Simulation summary

WC run on InGa3Al2P6 (Pm), +1% uniaxial strain along [010] finished: calculated band gap = 1.45 eV
HSE06@PBE run on silica (P6222, #180) finished: calculated band gap = 7.46 eV; vs expt.: SiO2 (phase not stated): band gap 9.0 eV (indirect)
LDA run on Ga3Al2Sb5 (R3m), -1.5% uniaxial strain along [1-100] finished: calculated band gap = 0.34 eV; vs expt.: Al0.4Ga0.6Sb (alloy, F-43m): band gap 1.16 eV (300 K, cast ingot, p-type 8.6e17 to 2.8e18 cm-3, optical)
WC run on AlB2-type VB2 (P6/mmm), +0.8% uniaxial strain along [1-100] finished: calculated band gap = 0.00 eV; vs expt.: unstrained VB2 (P6/mmm): band gap 0 eV (a metal, no gap)
PBEsol run on Co7Mo3Nb3 (R3m, #160), [0001] axis strained uniaxially by -2% finished: calculated band gap = 0.00 eV
GFN1-xTB (tight binding) run on Mo4S7Se (Cm) (remark: doubtful: it relaxed to a cell whose proportions differ from the given one's by over 8%) finished: calculated band gap = 0.90 eV
HSE06@PBE run on Ba2PbHf3O9 (P4/mmm) finished: calculated band gap = 4.77 eV
PBEsol run on GaInN2 (P3m1, #156), -1.2% (0001) biaxial strain finished: calculated band gap = 0.17 eV; vs expt.: In0.5Ga0.5N (alloy, wurtzite, P63mc): band gap 1.75 eV (film, 295 K, optical absorption)
HSE06@PBE run on AgNaClBr (R3m, #160), (0001)-plane biaxial strain: +1.5%, cell clamped out of plane finished: calculated band gap = 3.56 eV
PBE run on Ni2CoHf2Si4 (Imm2, #44), under 10 GPa finished: calculated band gap = 0.00 eV
optB86b-vdW run on PtCo (R-3m), on the lattice of RuCo finished: calculated band gap = 0.00 eV; vs expt.: unstrained PtCo (phase not stated): band gap 0 eV (metallic, no gap)
PBE run on cobalt chloride, ultrathin sheet (remark: doubtful) finished: calculated band gap = 0.39 eV
HSE06@PBE run on AlGa2InO6 (R3, #146), [0001] axis strained uniaxially by +1% finished: calculated band gap = 3.99 eV
r2SCAN run on Cd3B2Ge3C2 (P-6m2, #187), under 3 GPa finished: calculated band gap = 0.00 eV
r2SCAN run on HgCd4S5 (I-4, #82) finished: calculated band gap = 1.21 eV
LAK run on In2GaAs3 (Cmcm, #63), under 4 GPa finished: calculated band gap = 0.00 eV
PBEsol run on CeLaO3 (P3m1, #156), +0.8% (0001) biaxial strain (remark: doubtful: the gap is so narrow that the bands may be crossed or inverted) finished: calculated band gap = 0.05 eV
HSE06@PBE run on Ge3Si3N8 (C2, #5), (010)-plane biaxial strain: +2%, cell clamped out of plane finished: calculated band gap = 3.75 eV
HSEsol run on hexagonal WSi2 (P6222), +1.6% biaxial strain in the (0001) plane finished: calculated band gap = 0.43 eV; vs expt.: WSi2 (hexagonal, P6222): band gap 0.4 eV (film, resistivity vs temperature)
PBEsol run on SnHfCa2O6 (Fm-3m, #225) finished: calculated band gap = 3.68 eV
HSE06@PBE run on ZnCdMg2Te4 (Pm, #6), Pm configuration, 62% heteroatomic pairs finished: calculated band gap = 2.14 eV
PBEsol run on tin dioxide (P3221, #154) finished: calculated band gap = 1.78 eV; vs expt.: SnO2 (P42/mnm): band gap 3.6 eV (n-type)
PBE0@PBE run on Mg2CaSb2 (P-3m1, #164), [1-100] axis strained uniaxially by +2.4% finished: calculated band gap = 1.85 eV
HSE06@PBE run on CdZn2S3 (P3m1), -3.6% uniaxial strain along [1-100] finished: calculated band gap = 2.31 eV
r2SCAN+D3(BJ) run on Cu (Fm-3m), at 4 GPa finished: calculated band gap = 0.00 eV; vs expt.: Cu (Fm-3m) at ambient pressure: band gap 0 eV (a metal, no gap)
HSE06@PBE run on Sn3HfO8 (P-4m2, #115) finished: calculated band gap = 2.80 eV
HSE06 run on Sn3Ti2O10 (P42/mnm, #136) finished: calculated band gap = 3.38 eV
PBEsol run on AlScSi2O7 (C2, #5), (100)-plane biaxial strain: +1.5%, cell clamped out of plane finished: calculated band gap = 4.45 eV
GLLB-SC run on tetragonal Pb2CsCl5, under 2 GPa finished: calculated band gap = 5.98 eV; vs expt.: Pb2CsCl5 (I4/mcm): optical gap 4.27 eV (from a direct Tauc plot, at an unstated temperature, by optical absorption, on a thin single-crystal plate)
HSE03 run on CuRhCs4C4 (P-3m1, #164) finished: calculated band gap = 1.39 eV
PBE run on Pt3SnSSe7 (P3m1, #156), +0.8% (0001) biaxial strain finished: calculated band gap = 0.00 eV
r2SCAN run on orthorhombic zinc silicon nitride (Pna21, #33) finished: calculated band gap = 3.90 eV